{"formula": "Mo5Ag2", "sg": "C2/m", "xc": "r2SCAN", "density [g/cm³]": 10.25, "mean distance to the nearest neighbour [Å]": 2.612, "lattice constant a [Å]": 13.66, "lattice constant b [Å]": 2.623, "lattice constant c [Å]": 6.971, "β of the conventional cell [°]": 115.5}
{"formula": "wurtzite indium monoantimonide", "measured": "InSb (F-43m): volume = 33.98 Å³/atom (diffraction)", "xc": "vdW-DF3-opt2", "volume [Å³/atom]": 35.5}